DFT results

* GeSnO4 (space group Cmmm): HSE06@PBE computed minimum direct band gap 2.762 eV
* As2Se3 (space group R-3m): HSE06+D3(BJ) computed minimum direct band gap 0.518 eV; vs experiment: As2Se3 (phase not stated): smallest direct gap = 2.2 eV (single crystal, optical absorption and photoconduction)
* Al3P2As (space group P3m1): HSE06@PBE computed minimum direct band gap 3.228 eV
* PbSrF4 (space group R-3m), (11-20) face, 6.3 Å thick film: HSE06@PBE computed minimum direct band gap 5.971 eV
* CdSe, (10-10)-oriented film, thickness ≈ 15 Å, Te substituted for the outermost Se: PBEsol computed minimum direct band gap 0.584 eV
* GaN, (110)-oriented film, thickness ≈ 11 Å, In substituted for the outermost Ga: PBE0@PBE computed minimum direct band gap 1.916 eV
* Cd5S3SeTe (space group R3m), (11-20) surface, 6.4 Å film: PBE computed minimum direct band gap 1.599 eV
* ZrHfP2Cl2 (space group Pm), free-standing 2D crystal, 1L nanosheet: HSE06@PBE computed minimum direct band gap 2.852 eV
* periclase (MgO), (001) face, 6.4 Å thick film: PBE+D3 computed minimum direct band gap 3.514 eV; vs experiment: bulk MgO (Fm-3m): band gap = 7.8 eV
* Bi2Sb2Se3Te3 (space group Cm), sheet, 2 layers: HSE06@PBE computed minimum direct band gap 0.807 eV
* cubic diamond (C), (111) face, 6.2 Å slab, dangling bonds saturated with H: HSE06@PBE computed minimum direct band gap 3.669 eV; vs experiment: bulk C (diamond, Fd-3m): smallest direct gap = 7.3 eV (Γ25'v to Γ15c)
* NaRbClI (space group P4mm): SCAN computed minimum direct band gap 4.375 eV